Computed values

| Formula | Space group | Case | Functional | Remark | Average volume per atom [A^3/atom] | lab value |
|---|---|---|---|---|---|---|
| SrTaSb2 | R-3m | - | PBEsol | - | 27.0 | - |
| MnNiZn2 | I4/mmm | pressure: 3 GPa | PBEsol | - | 12.0 | - |
| ZrPtSe3Te | Cm | at 1 GPa | r2SCAN+D3(BJ) | - | 24.5 | - |
| TiNi3 | Pmmn | - | PET-MAD-S 1.6 (machine-learned potential) | - | 11.5 | TiNi3 (P63/mmc): volume = 11.67 Å³/atom (diffraction) |
| Na2Sc2As2O | I4/mmm | ε_[001] = +3.6%, uniaxial | r2SCAN | - | 20.5 | - |
| CsPbF3 | R3c | - | LAK | - | 22.2 | volume = 21.84 Å³/atom (diffraction) |
| Nb5B6 | Cmmm | -2.4% biaxial strain in the (100) plane | r2SCAN | - | 10.4 | - |
| V4AgAuS8 | Cm | - | PBEsol | - | 18.5 | - |
| K2Se5 | C2/m | - | r2SCAN | - | 29.2 | - |
| Ag2O3 | Fdd2 | - | HSE06 | - | 12.7 | volume = 12.36 Å³/atom (diffraction) |
| CaSiF6 | R-3 | ε_[0001] = -2%, uniaxial | HSE06 | doubtful: the pseudopotential, basis or grid may have caused an error | 14.7 | - |
| ordered MgAs0.5P3.5 | P1 | - | HSE06 | - | 20.0 | - |
| TiIr2Ga | I4/mmm | -3% uniaxial strain along [001] | HSE06 | - | 14.0 | - |
| MgSn3PbSe5 | Cm | ε_[001] = +1%, uniaxial | PET-MAD-S 1.6 (machine-learned potential) | - | 26.9 | - |
| HgGaBr4 | P-1 | (001) biaxial strain, ε = +3% | HSE06+D3 | - | 35.3 | - |
| BaPtHgGa2 | I-4m2 | - | vdW-DF2 | doubtful: it relaxed to a cell whose proportions differ from the given one's by over 8% | 27.3 | - |